3R-tantalum diselenide, at 2 GPa by rev-vdW-DF2 → density of electronic states g(E) within roughly 0.2 eV on either side of the Fermi level 0.805 states/eV per atom, avg. Fermi velocity vF 2.751 10⁵ m/s
Sc2S in P-3m1, #164, +2.4% [1-100] uniaxial strain by DFT (PBEsol) (remark: without LO-TO splitting) → maximum zone-center phonon frequency (no LO-TO splitting) 347 cm-1
LaSn2 in I4_1/amd, #141 by DFT (LDA) → density of electronic states g(E) within roughly 0.2 eV on either side of the Fermi level 0.397 states/eV per atom
CuAl7 in P4/mmm by DFT (r2SCAN) → phonon contribution to the basal-plane electrical resistivity at 300 K 3.952 μΩ-cm, c-axis resistivity due to electron-phonon scattering at 300 K 4.860 μΩ-cm, electron-phonon coupling parameter 0.426, electron mean free path at 300 K 15.73 nm
tungsten triselenide in Im-3, #204 by PET-OMAD-S (machine-learned potential) (remark: without LO-TO splitting) → maximum zone-center phonon frequency (no LO-TO splitting) 266 cm-1
ordered Sr0.5Ca0.5Sc2O4 in F-43m, #216 by DFT (r2SCAN) → mass density 3.759 g/cm^3, mean nearest-neighbour (NN) spacing 2.151 Å, lattice parameter along the a axis 9.164 Å, mean nearest-neighbour (NN) distance of calcium for a coordination number of 4 2.240 Å, mean nearest-neighbour (NN) distance of strontium for a coordination number of 4 2.306 Å
Y2In2AlN5 in R-3m, #166 by DFT (r2SCAN) → V/N 12.5 Å^3/atom
ordered Zr2Ge0.5Si0.5 in I422, #97, biaxially strained by -4.5% in the (100) plane, cell otherwise fixed by hybrid DFT (HSE06) → lowest Γ-point phonon frequency excluding acoustic modes (imaginary reported as negative) 150.2 cm-1
rock-salt scandium monosulfide by DFT (PBEsol) → V/N 17.0 Å^3/atom; vs measured: volume = 17.23 Å³/atom (diffraction)
Co2CuAl3 in Cmmm by mBEEF → calculated band gap 0.00 eV
Sn2Ta3SbO12 in P1, #1 by DFT (r2SCAN) → mass density 7.800 g/cm^3, mean nearest-neighbour (NN) spacing 1.945 Å, lattice parameter along the a axis 4.855 Å, cell length b 5.546 Å, c-axis lattice parameter 8.982 Å, mean nearest-neighbour (NN) distance of antimony for a coordination number of 6 1.992 Å
Ti2AgCuGa2 in P-6m2, at 12 GPa by PET-OMAD-S (machine-learned potential) → lowest Γ-point phonon frequency excluding acoustic modes (imaginary reported as negative) 70.06 cm-1
AlAsSiSe in P3m1, #156 by HSE06+D3 → lowest Γ-point phonon frequency excluding acoustic modes (imaginary reported as negative) 69.15 cm-1
SrCo2Pb2 in I4/mmm, #139 by MS2 → calculated band gap 0.00 eV
FePd2Cu in P4/mmm, #123, uniaxially strained by +1.5% along [001], zero transverse strain by MACE-MPA-0 (machine-learned potential) → lowest Γ-point phonon frequency excluding acoustic modes (imaginary reported as negative) 97.76 cm-1
LaPdAl4Ge2 in R-3m, #166 by DFT (r2SCAN) → mass density 5.068 g/cm^3, mean nearest-neighbour (NN) spacing 2.615 Å, lattice parameter along the a axis 4.192 Å, c-axis lattice parameter 32.20 Å, avg. NN distance at the Pd site (8 neighbors) 2.536 Å
ordered Rb0.5Cs0.5InSe2 in P-6m2, #187 by DFT (PBEsol) (remark: without LO-TO splitting) → maximum zone-center phonon frequency (no LO-TO splitting) 203 cm-1
Y2O3 in Pbcn, at 20 GPa by MS1 → calculated minimum direct band gap 5.015 eV; vs measured: Y2O3 (cubic, Ia-3) at ambient pressure: band gap = 5.6 eV
ordered In0.6Ga0.4As0.2Sb0.8 in R3m, #160 by DFT (PBEsol) → enthalpy of formation -0.10 eV/atom
Al2Si2O7 in C2/m, #12 by hybrid DFT (HSE06) → maximum zone-centre phonon frequency ω_max of the modelled cell 1272 cm-1
Y2Co2CSi2 in C2/m, #12, at 1.5 GPa by DFT (r2SCAN) → V/N 15.0 Å^3/atom
CdHg2Zn3S6 in Pmm2, #25 by DFT (r2SCAN) → directional harmonic mean hole mass ⟨1/mh*⟩⁻¹ 0.334 m₀
BaCa4O5 in C2/m by SCAN+rVV10 (remark: doubtful: it includes the strain energy of another functional's geometry) → enthalpy of formation -3.17 eV/atom
Zr3AuN in Pm-3m, #221 by DFT (r2SCAN) → mass density 9.159 g/cm^3, mean nearest-neighbour (NN) spacing 2.407 Å, lattice parameter along the a axis 4.446 Å, avg. NN distance at the Zr site (2 neighbors) 2.223 Å